a learned potential, which relaxed it where DFT didn't run on lanthanum bismuth sulfide LaBiS3 [P2_1/m, monoclinic] finished: MLIP-relaxed volume = 25.66 Å^3/atom, formation energy of the structure optimised solely with a machine-learnt potential = -1.370 eV per atom, E_hull (ML potential only, no DFT relaxation) = 47 meV/atom
DFT-r2SCAN run on Sc-Ru-Os compound Sc2Ru3Os [P6_3/mmc, hexagonal] finished: ρ = 9.97 g/cc, E_hull (compound itself excluded from the hull) = 1 meV/atom, energy of cohesion = 6.25 eV per atom, DOS at EF = 1.01 per eV per atom
r2SCAN+U run on calcium manganese oxide CaMnO2 [Pmmn, orthorhombic] finished: ρ = 4.29 g/cc, E_hull (compound itself excluded from the hull) = 19 meV/atom
r2SCAN+rVV10 run on Ag3I2Br [I4/mmm] finished: average volume per atom = 26.6 Å^3/atom
r2SCAN+U run on cesium magnesium manganese fluoride Cs2MgMnF6 [R3m, rhombohedral] finished: average volume per atom = 16.6 Å^3/atom
r2SCAN+U run on sodium nickel fluoride NaNiF4 [Cmc2_1, orthorhombic] finished: average volume per atom = 11.9 Å^3/atom
DFT-r2SCAN run on cubic PbHfO3 [Pm-3m, cubic] finished: theoretical bandgap energy = 2.91 eV [experiment: PbHfO3 (perovskite, Pbam): band gap 3.4 eV (optical measurement)]
r2SCAN+U run on nickel platinum chloride NiPtCl6 [R-3, rhombohedral] finished: ρ = 4.66 g/cc, E_hull (compound itself excluded from the hull) = 131 meV/atom
DFT-r2SCAN run on manganese chloride Mn7Cl12 [P1, triclinic] finished: ρ = 2.84 g/cc, E_hull (compound itself excluded from the hull) = 153 meV/atom, energy of cohesion = 3.39 eV per atom
DFT-r2SCAN run on RbFe(CO3)2 [R-3] finished: enthalpy of formation = -1.66 eV per atom
DFT-HSE06 run on rubidium silver cobalt chloride Rb2AgCoCl6 [Fm-3m, cubic] finished: theoretical smallest direct gap = 2.60 eV
r2SCAN+rVV10 run on Re3SiAs6 [I4/mmm, tetragonal] finished: average volume per atom = 16.5 Å^3/atom
DFT-r2SCAN run on NaRh2OsO6 [C2/m] finished: total magnetic moment per atom = 0.30 μB per atom
DFT-r2SCAN run on Fe-Al compound FeAl [I4/mmm, tetragonal] finished: average volume per atom = 12.9 Å^3/atom [experiment: FeAl (Pm-3m): volume 12.32 Å³/atom (diffraction)]
r2SCAN+rVV10 run on sodium lithium arsenide NaLi2As [Fm-3m, cubic] finished: total magnetic moment per atom = 0.00 μB per atom
DFT-HSE06 run on iron chromium oxide FeCrO3 [R3c, rhombohedral] finished: saturation magnetisation μ_0M_s = 0.00 T